Crystal, Space group, System, Method, Result, measured
Ba₂Pd₃O₄Br₂, I4/mmm, -, DFT-HSE06, atomic volume 22.2 A^3/atom, -
La2RuVO6, P21/c, -, r²SCAN+U, mass per unit volume 7.08 g/cm^3; decomposition energy ΔE_d (compound minus competing phases) 107 meV atom⁻¹, -
Gd₅Rh₃, P6₃/mcm, -, DFT-r2SCAN, mass per unit volume 9.54 g/cm^3; decomposition energy ΔE_d (compound minus competing phases) 20 meV atom⁻¹; cohesion energy 5.19 eV/atom; density of states at the Fermi level 0.59 per eV per atom, -
RbMgAs, P-6m2, -, DFT-r2SCAN, calculated electronic band gap 0.96 eV, -
MgAuAl, F-43m, -, DFT-r2SCAN, mass per unit volume 6.95 g/cm^3; cohesion energy 3.36 eV/atom; density of states at the Fermi level 0.384 per eV per atom, -
BaP₂N₄, P6₃22, -, DFT-HSE06, calculated electronic band gap 4.22 eV, -
LuFeC₂, Amm2, -, DFT-r2SCAN, formation energy per atom -0.26 eV/atom, -
Na₂CdO₂, P2₁/c, -, DFT-HSE06, calculated smallest direct gap 2.24 eV; mass per unit volume 4.39 g/cm^3; decomposition energy ΔE_d (compound minus competing phases) 6 meV atom⁻¹, -
GdVO4, I41/amd, -, r²SCAN+U, total magnetic moment per atom 0.00 Bohr magnetons per atom, -
TlPb₃Cl₉, Pm-3m, -, a fit to the RPA's screening (on r²SCAN's bands), range-separation parameter μ 1.20 Å⁻¹, -
chalcopyrite MgGeP₂, -, -, DFT-r2SCAN, total magnetic moment per atom 0.00 Bohr magnetons per atom, -
Ag₄PbCu₂O₈, I4/mmm, -, DFT-r2SCAN, atomic volume 15.3 A^3/atom, -
Cs₃Fe₂Cl₉, P6₃/mmc, -, r²SCAN+U+rVV10, formation energy per atom -1.70 eV/atom, -
PdCdH, P4/mmm, -, DFT-r2SCAN, modulus of rigidity 31 GPa; Young's modulus of elasticity 85 GPa, -
zircon-type ZrSiO₄, -, -, DD-r²SCANH with spin-orbit coupling, E_g^dir − E_g (DD-r2SCANH) 0.29 eV, -
Cs₄SbF, I4₁/a, treated as non-magnetic, DFT-PBE, formation energy per atom -1.08 eV/atom, -
RbNa₂H₃, Immm, -, DFT-r2SCAN, total magnetic moment per atom 0.00 Bohr magnetons per atom, -
TiTeI, C2/m, -, DFT-HSE06, "site magnetic moment (max.) 0.93 μB; net magnetization 0.11 T; lowest energy among non-FM spin configurations, referenced to FM 0.0 meV per magnetic atom", -
AlPS₄, P-42c, -, a fit to the RPA's screening (on r²SCAN's bands), range-separation parameter μ 1.22 Å⁻¹, -
LiIrIn₂, Fm-3m, -, DFT-PBE, atomic volume 17.5 A^3/atom, volume = 16.88 Å³/atom (diffraction)
Tl₄MoO₅, P6₃, -, DFT-r2SCAN, formation energy per atom -1.30 eV/atom, -
CaMg3Se4, P3m1, -, DFT-r2SCAN, mass per unit volume 3.33 g/cm^3; decomposition energy ΔE_d (compound minus competing phases) 73 meV atom⁻¹; cohesion energy 3.78 eV/atom, -
KLi₂NbO₄, P3₁21, -, r²SCANh, formation energy per atom -2.51 eV/atom, -
SrTiN₂, P4/nmm, -, DFT-PBE, formation energy per atom -1.36 eV/atom, -